ZrNiAl-type AlPdY was studied in r²SCAN, where its ħω_p,a equals 3.5 eV and its plasma energy along the c axis equals 5.5 eV. Within r²SCAN, WNiP2 (P63/mmc) is found to have a plasma frequency of 3.5 eV, a Fermi-surface rms of the electron group velocity of 0.52 ×10⁶ m/s, an electron–phonon coupling-weighted log-average phonon energy ħω_log of 18 meV, an Allen–Dynes root-mean-square phonon frequency ω2 of 25 meV, a λ⟨(ħω)²⟩ of 180 meV² and an energy below which phonons contribute 50% of the EPC constant λ of 14 meV. CuGe4Pd3Sr2 (P-4m2) was studied in r²SCAN, where its ħω_p,a equals 5.0 eV and its plasma energy along the c axis equals 4.7 eV. Within r²SCAN, half-Heusler MgCuBi (F-43m) is found to have a plasma frequency of 3.3 eV, a Fermi-surface rms of the electron group velocity of 0.77 ×10⁶ m/s, an electron–phonon coupling-weighted log-average phonon energy ħω_log of 11 meV, an Allen–Dynes root-mean-square phonon frequency ω2 of 14 meV, a λ⟨(ħω)²⟩ of 34 meV² and an energy below which phonons contribute 50% of the EPC constant λ of 10 meV. Within r²SCAN, ordered Zr0.25Ti0.75N (Cmmm) is found to have a plasma frequency of 7.2 eV, a Fermi-surface rms of the electron group velocity of 0.71 ×10⁶ m/s, an electron–phonon coupling-weighted log-average phonon energy ħω_log of 30 meV, an Allen–Dynes root-mean-square phonon frequency ω2 of 38 meV, a λ⟨(ħω)²⟩ of 1200 meV² and an energy below which phonons contribute 50% of the EPC constant λ of 27 meV. Within r²SCAN, YZn12 (I4/mmm) is found to have a plasma frequency of 5.9 eV, a Fermi-surface rms of the electron group velocity of 1.08 ×10⁶ m/s, an electron–phonon coupling-weighted log-average phonon energy ħω_log of 13 meV, an Allen–Dynes root-mean-square phonon frequency ω2 of 16 meV, a λ⟨(ħω)²⟩ of 68 meV² and an energy below which phonons contribute 50% of the EPC constant λ of 13 meV. monoclinic niobium(IV) telluride was studied in PBEsol with spin–orbit coupling, where its plasma frequency equals 2.1 eV, its Fermi-surface rms of the electron group velocity equals 0.34 ×10⁶ m/s, its electronic density of states N(EF) for both spin directions equals 0.36 per eV per atom, its λep equals 0.35, its λtr equals 0.37 and its λtr-weighted median phonon energy equals 10 meV. Within PBEsol with spin–orbit coupling, Ca2CdPt2 (Immm) is found to have a ħω_p,a of 5.4 eV, a plasma frequency along the b axis of 4.4 eV and a plasma energy along the c axis of 4.0 eV. Within r²SCAN, CuGe2Hf (P4/nmm) is found to have a ħω_p,a of 5.4 eV and a plasma energy along the c axis of 3.8 eV. GePdSc (P-62m) was studied in r²SCAN, where its plasma frequency equals 3.8 eV, its Fermi-surface rms of the electron group velocity equals 0.38 ×10⁶ m/s, its electronic density of states N(EF) for both spin directions equals 0.65 per eV per atom, its λep equals 0.63, its λtr equals 0.63 and its λtr-weighted median phonon energy equals 12 meV. Within PBEsol with spin–orbit coupling, ordered Ta0.5Nb0.5Pt (Cmmm) is found to have a plasma frequency of 6.3 eV, a Fermi-surface rms of the electron group velocity of 0.65 ×10⁶ m/s, an electronic density of states N(EF) for both spin directions of 0.56 per eV per atom, a λep of 0.34, a λtr of 0.38 and a λtr-weighted median phonon energy of 17 meV. Au2PdZn2 (R-3m) was studied in r²SCAN, where its ħω_p,a equals 7.6 eV and its plasma energy along the c axis equals 5.1 eV. Ta2C (ditantalum carbide) (Pnnm) was studied in r²SCAN, where its ħω_p,a equals 3.4 eV, its plasma frequency along the b axis equals 3.4 eV and its plasma energy along the c axis equals 3.2 eV. NiAs-type PtBi (P63/mmc) was studied in PBEsol with spin–orbit coupling, where its ħω_p,a equals 6.7 eV and its plasma energy along the c axis equals 5.7 eV. Mg5In2 (Ibam) was studied in r²SCAN, where its ħω_p,a equals 5.2 eV, its plasma frequency along the b axis equals 5.6 eV and its plasma energy along the c axis equals 5.1 eV. Within r²SCAN, L12 lanthanum tristannide (Pm-3m) is found to have a plasma frequency of 7.2 eV, a Fermi-surface rms of the electron group velocity of 0.92 ×10⁶ m/s, an electronic density of states N(EF) for both spin directions of 0.65 per eV per atom, a λep of 1.11, a λtr of 1.18 and a λtr-weighted median phonon energy of 7.0 meV. As measured, LaSn3 (Pm-3m) has an electron–phonon coupling constant of 0.8 (by McMillan's formula, experimental value quoted from Toxen et al.). Within PBEsol with spin–orbit coupling, La2IrPt3Al4 (P-4m2) is found to have a ħω_p,a of 3.9 eV and a plasma energy along the c axis of 2.4 eV. Within r²SCAN, SbSnV6 (Pm-3) is found to have a plasma frequency of 3.0 eV, a Fermi-surface rms of the electron group velocity of 0.24 ×10⁶ m/s, an electron–phonon coupling-weighted log-average phonon energy ħω_log of 18 meV, an Allen–Dynes root-mean-square phonon frequency ω2 of 23 meV, a λ⟨(ħω)²⟩ of 550 meV² and an energy below which phonons contribute 50% of the EPC constant λ of 26 meV. Within r²SCAN, AgAu2Cu (P4/mmm) is found to have a plasma frequency of 8.5 eV, a Fermi-surface rms of the electron group velocity of 1.28 ×10⁶ m/s, an electronic density of states N(EF) for both spin directions of 0.27 per eV per atom, a λep of 0.19, a λtr of 0.18 and a λtr-weighted median phonon energy of 9.8 meV. ZrGeSb (P4/nmm) was studied in PBEsol with spin–orbit coupling, where its plasma frequency equals 4.3 eV, its Fermi-surface rms of the electron group velocity equals 0.65 ×10⁶ m/s, its electronic density of states N(EF) for both spin directions equals 0.34 per eV per atom, its λep equals 0.31, its λtr equals 0.33 and its λtr-weighted median phonon energy equals 20 meV. Within PBEsol with spin–orbit coupling, Hf5Si3 (P63/mcm) is found to have a plasma frequency of 2.8 eV, a Fermi-surface rms of the electron group velocity of 0.38 ×10⁶ m/s, an electronic density of states N(EF) for both spin directions of 0.39 per eV per atom, a λep of 0.27, a λtr of 0.28 and a λtr-weighted median phonon energy of 14 meV. CaP2Rh2 (I4/mmm) was studied in r²SCAN, where its ħω_p,a equals 2.4 eV and its plasma energy along the c axis equals 3.9 eV. Ba2IrO3 (Immm) was studied in r²SCAN, where its plasma frequency equals 3.0 eV, its Fermi-surface rms of the electron group velocity equals 0.48 ×10⁶ m/s, its electron–phonon coupling-weighted log-average phonon energy ħω_log equals 22 meV, its Allen–Dynes root-mean-square phonon frequency ω2 equals 39 meV, its λ⟨(ħω)²⟩ equals 120 meV² and its energy below which phonons contribute 50% of the EPC constant λ equals 17 meV. NdPt (Cmcm) was studied in r²SCAN, where its ħω_p,a equals 5.4 eV, its plasma frequency along the b axis equals 4.2 eV and its plasma energy along the c axis equals 6.1 eV.